Computed values

Task: estimate the PBEsol result for LiAuH2 in #166.
Answer: bulk modulus B 50 GPa

Q: What does PBEsol give for Ni12AlAs3 in #123?
A: The bulk modulus B is 210 GPa.

Task: estimate the PET-OMAD-S (machine-learned potential) result for LuGaSn2 in #129.
Answer: bulk modulus B 64 GPa

Q: What does r²SCAN give for LaGaO3 in #74?
A: The bulk modulus B is 185 GPa.
In experiments on LaGaO3 (Pnma), the bulk modulus is 172 GPa (isothermal equation of state from diffraction to 2.2 GPa).

Q: What does PBEsol give for Cu2InSn in #38?
A: The bulk modulus B is 89 GPa.

Task: estimate the MACE-MPA-0 (machine-learned potential) result for Cs2CdF4 in #139.
Answer: bulk modulus B 30 GPa

Q: What does PET-OMat-S (machine-learned potential) give for ZrFeGa5 in #123?
A: The bulk modulus B is 103 GPa.

Task: estimate the PBEsol result for K2AlF6 in #164 (under 15 GPa).
Answer: bulk modulus B 108 GPa

Task: estimate the PET-OMat-S (machine-learned potential) result for SrAu4Sn in #216.
Answer: bulk modulus B 77 GPa

Task: estimate the PET-MAD-S 1.6 (machine-learned potential) result for V6AgAu in #200.
Answer: bulk modulus B 173 GPa

Task: estimate the PET-OMAD-S+D3(BJ) (machine-learned potential) result for HfPtSSe3 in #8.
Answer: bulk modulus B 57 GPa

Task: estimate the SevenNet-l3i5 (machine-learned potential) result for Nb5MoRu4 in P4/mmm.
Answer: bulk modulus B 232 GPa

Task: estimate the MACE-MPA-0 (machine-learned potential) result for MgTiS3 in #15.
Answer: bulk modulus B 46 GPa

Q: What does r²SCAN give for BaZnAlGa2 in #44?
A: The bulk modulus B is 54 GPa.

Task: estimate the GFN1-xTB (tight binding) result for B1 TiC.
Answer: bulk modulus B 273 GPa
Measurements on it find a bulk modulus of 242 GPa (cubic, polycrystal, 293 K).

Task: estimate the SevenNet-0 (machine-learned potential) result for La2YAlO6 in #148.
Answer: bulk modulus B 132 GPa

Task: estimate the PET-OMat-S (machine-learned potential) result for Hf2ZrCo4Ge2Si2 in #71.
Answer: bulk modulus B 171 GPa

Task: estimate the r²SCAN result for TiCo4Cu in #216 (at the lattice parameters of TiCo4Pt) (remark: doubtful).
Answer: bulk modulus B 155 GPa

Task: estimate the PBEsol result for MgCdHg2Se4 in #25.
Answer: bulk modulus B 50 GPa

Task: estimate the MACE-MPA-0 (machine-learned potential) result for MgZrCuRh in #111.
Answer: bulk modulus B 101 GPa

Task: estimate the PET-OMat-S (machine-learned potential) result for Cd4Te3S in Pm-3m.
Answer: bulk modulus B 49 GPa

Q: What does PET-OMat-S (machine-learned potential) give for V9Cu in #65?
A: The bulk modulus B is 164 GPa.

Q: What does PBEsol give for Ga2Al4AsBi5 in P3m1?
A: The bulk modulus B is 46 GPa.

Task: estimate the r²SCAN result for LaY2Zn6Al6 in Fmmm.
Answer: bulk modulus B 86 GPa

Task: estimate the r²SCAN result for Al6Ge5 in R-3c.
Answer: bulk modulus B 75 GPa

Q: What does PET-OMat-S (machine-learned potential) give for Hf5Ti3Cr6 in Pm?
A: The bulk modulus B is 118 GPa.

Task: estimate the LDA result for Cs2NaAgF6 in #225.
Answer: bulk modulus B 55 GPa

Q: What does PET-OMat-S (machine-learned potential) give for CaFeAgSi2 in #119 (remark: not the ground state)?
A: The bulk modulus B is 86 GPa.

Task: estimate the MACE-MPA-0 (machine-learned potential) result for V3Al in #123.
Answer: bulk modulus B 151 GPa

Q: What does HSE06 give for CdRuNi2C in #123?
A: The bulk modulus B is 218 GPa.

Task: estimate the MACE-MPA-0 (machine-learned potential) result for Ni7GeAs2 in #139.
Answer: bulk modulus B 168 GPa

Task: estimate the r²SCAN result for In4Al2SbAs5 in #156.
Answer: bulk modulus B 59 GPa